Computed values

r2SCAN+rVV10 predicts that Mo₂SeTe₃ (space group Imm2, orthorhombic) (remark: doubtful) has a CBM effective mass of 0.55 m0.
PET-OMat-S (machine-learned potential) gives ZrTiSe₄ (space group I4̄m2, tetragonal) (biaxial ε∥ = +3%, (001) plane) a total energy per atom referenced to zero strain of 21.39 meV/atom and an average of the two in-plane principal stresses (tension taken as positive) of 4.233 GPa.
Measurements on unstrained ZnTe (F-43m) find a band gap of 2.2 eV (approximate). HSE06 gives ZnTe (space group F-43m) (+1.6% biaxial strain in the (001) plane) a calculated direct band gap of 1.805 eV.
SevenNet-0 (machine-learned potential) gives CoNiB (space group Fmmm, orthorhombic) (biaxial ε∥ = -3.6%, (100) plane) a volume per atom of 8 A^3/atom.
r2SCAN+D4 gives Cd₂Mg₂S₃Te (space group Pmmm, orthorhombic) (2 GPa) a volume per atom of 21 A^3/atom.
MACE-MPA-0 (machine-learned potential) predicts that Ga₃PAsSb (space group Cm, monoclinic) has a volume per atom of 24 A^3/atom.
GW (G0W0 from PBEsol) gives Li₇AgO₄ (space group P4̄3m, cubic) a calculated band-gap energy of 4.1 eV.
Experiment gives Cu (Fm-3m) a longitudinal speed of sound of 4.66 km/s (sheet, grade M-1, acoustic wave velocities) and a transverse speed of sound of 2270 m/s, or 2.27 km/s (298 K, rolled). Experiment gives Cu (phase not stated) a Poisson's ratio of 0.34 (298 K, approximate, includes dilute alloys). BLYP gives hcp Cu a c13 of 78.59 GPa, a c33 of 214.2 GPa, a c44 of 34.91 GPa, a Hill-averaged Poisson ratio of 0.358, a longitudinal wave velocity of the polycrystalline aggregate of 4.542 km/s and a vt (polycrystal) of 2.138 km/s.
PBE gives SnGeO₄ (space group Cmmm, orthorhombic) (+2% equibiaxial strain in (001), other strain components zero) a total energy per atom referenced to zero strain of 9.196 meV/atom and an average of the two in-plane principal stresses (tension taken as positive) of 6.664 GPa.
PBEsol gives SiSn (space group P63/mmc) a theoretical density of 5.575 g/cm^3, a mean NN distance of 2.809 Å, a unit-cell parameter a of 3.770 Å, a unit-cell edge length c of 7.105 Å and a minimum Sn–neighbor distance d_min of 2.809 Å.
PBEsol gives KNaI₂ (space group R3̄m, rhombohedral) a Debye temperature from elastic wave velocities of 144.0 K.
PBE gives ScTlSeTe (space group R3m, rhombohedral) a theoretical density of 6.466 g/cm^3, a mean NN distance of 2.956 Å, a unit-cell parameter a of 4.120 Å, a unit-cell edge length c of 23.90 Å and an average distance from the Sc site to its 6 nearest neighbors of 2.854 Å.
In the lab, TiO2 (P42/mnm) shows a volume of 10.41 Å³/atom (diffraction). PBE predicts that fluorite TiO₂ (space group Fm3̄m, cubic) has a volume per atom of 9 A^3/atom.
PBE+U gives GdCo₄P₁₂ (space group Im3̄, cubic) a volume per atom of 14 A^3/atom.
r2SCAN+D3(BJ) predicts that SiS2-type BeCl₂ (biaxial ε∥ = +1.2%, (001) plane) has a longest Cl–X distance (X = first-shell neighbor) of 2.026 Å and a lattice strain perpendicular to the (001) planes of -0.122 %.
PET-OMAD-S (machine-learned potential) gives Cd₅S₄Se (space group Cm, monoclinic) a formation energy from the elements of -0.6 eV atom⁻¹.
mBJ gives HfSnSi₂O₈ (space group I4̄m2, tetragonal) a CBM effective mass of 0.50 m0.
PBEsol gives Ca3ZnO4 (space group Pm-3m) a G_Hill of 79.59 GPa, an E_VRH of 197.0 GPa, a c11 of 239.5 GPa, a c12 of 67.68 GPa and a c44 of 75.63 GPa.
rev-vdW-DF2 predicts that NbSiCSn (space group Pmm2, orthorhombic) has a theoretical density of 6.161 g/cm^3, a mean NN distance of 2.142 Å, a unit-cell parameter a of 2.994 Å, a lattice parameter b of 3.095 Å, a unit-cell edge length c of 7.321 Å and an average distance from the Nb site to its 6 nearest neighbors of 2.868 Å.
GW (G0W0 from PBEsol) predicts that ferruccite (NaBF₄) (space group Cmcm, orthorhombic) (biaxial ε∥ = +2%, (001) plane) has a calculated direct band gap of 12.77 eV.
PBEsol predicts that MnFe₂ (space group C2/m, monoclinic) (biaxial ε∥ = -0.75%, (001) plane) has a longest Fe–X distance (X = first-shell neighbor) of 2.470 Å and a lattice strain perpendicular to the (001) planes of 0.479 %.
MACE-MPA-0 (machine-learned potential) predicts that Zr₅C₂P₃ (space group R3̄m, rhombohedral) has a c44 of 138.0 GPa, a Hill-averaged Poisson ratio of 0.232, a longitudinal wave velocity of the polycrystalline aggregate of 7.166 km/s, a vt (polycrystal) of 4.235 km/s and a Debye temperature from elastic wave velocities of 554.7 K.
PET-OMat-S (machine-learned potential) predicts that Ti₂Ru₄PtAl₃ (space group R3m, rhombohedral) (under uniaxial strain of -1.5% in the [0001] direction) has a volume per atom of 14 A^3/atom.
r²SCAN predicts that LiOsO₃ (space group R3̄c, rhombohedral) (biaxial ε∥ = -3%, (0001) plane) has a volume per atom of 10 A^3/atom.
r2SCAN+SOC predicts that AgTlS (space group Pnma) has a volume per atom of 24 A^3/atom.
PBE gives GaAl₂N₃ (space group P3m1, trigonal) (under uniaxial strain of +2% in the [0001] direction) a volume per atom of 11 A^3/atom.
vdW-DF gives NbWMo2S8 (space group Imm2) (+1% biaxial strain in the (010) plane, other dimensions held) a DOS within ~0.4 eV of EF of 0.239 states/eV per atom, a total energy per atom referenced to zero strain of 2.909 meV/atom and an average of the two in-plane principal stresses (tension taken as positive) of 2.252 GPa.
PBE predicts that W₃MoO₁₂ (space group P4mm, tetragonal) (biaxial ε∥ = +1.6%, (001) plane) (remark: doubtful) has a total energy per atom referenced to zero strain of 9.197 meV/atom.
PBE gives Ge₃Si₃N₈ (space group Imm2, orthorhombic) a unit-cell parameter a of 5.679 Å, a lattice parameter b of 5.703 Å, a unit-cell edge length c of 8.052 Å, a theoretical density of 5.275 g/cm^3 and a mean NN distance of 1.869 Å.
LDA (VWN) gives LiIr (space group P-6m2) (remark: doubtful) a mean carrier speed at the Fermi energy of 5.091 10⁵ m/s.
PET-MAD-S 1.6 (machine-learned potential) predicts that PbZnSeTe (space group R3m, rhombohedral) has a lowest Γ-point phonon frequency excluding acoustic modes (imaginary reported as negative) of 23.76 1/cm.
PBEsol predicts that a free-standing 2D crystal of Pt₂SSe₃ (under an in-plane biaxial strain of +1%) has a total energy per atom referenced to zero strain of 2.203 meV/atom and an avg. in-plane σ2D (tension > 0) of 0.952 N/m.